Computed values

Within DFT-PBE, trirutile MgSb2O6 is found to have a volume of 11.6 Å³/atom. In the lab, it shows a volume of 10.97 Å³/atom (diffraction).
TiSn3S5Se3 (Pm) was studied in PBE+D3(BJ), where its volume equals 22.6 Å³/atom.
Cr3LiO2F6 (P2_1/c) was studied in PBE+U, where its volume equals 11.0 Å³/atom.
Within PET-OMat-S (machine-learned potential), SrNb2C2 (P2/m) (-3% biaxial strain in the (001) plane) is found to have a volume of 16.9 Å³/atom.
Within MACE-MPA-0 (machine-learned potential), NbHf2TiO8 (Cmm2) is found to have a volume of 12.2 Å³/atom.
GaIn2PAs2 (Immm) (under 4 GPa) was studied in DFT (LDA), where its volume equals 19.6 Å³/atom.
Within DFT-r2SCAN, TaTlS3 (Pnma) is found to have a volume of 23.8 Å³/atom. In experiments on it, the volume is 22.97 Å³/atom (diffraction).
Within MACE-MPA-0 (machine-learned potential), Th2S3-type Ti2O3 (Pnma) is found to have a volume of 9.1 Å³/atom. Experimentally, Ti2O3 (R-3c) has a volume of 10.44 Å³/atom (diffraction).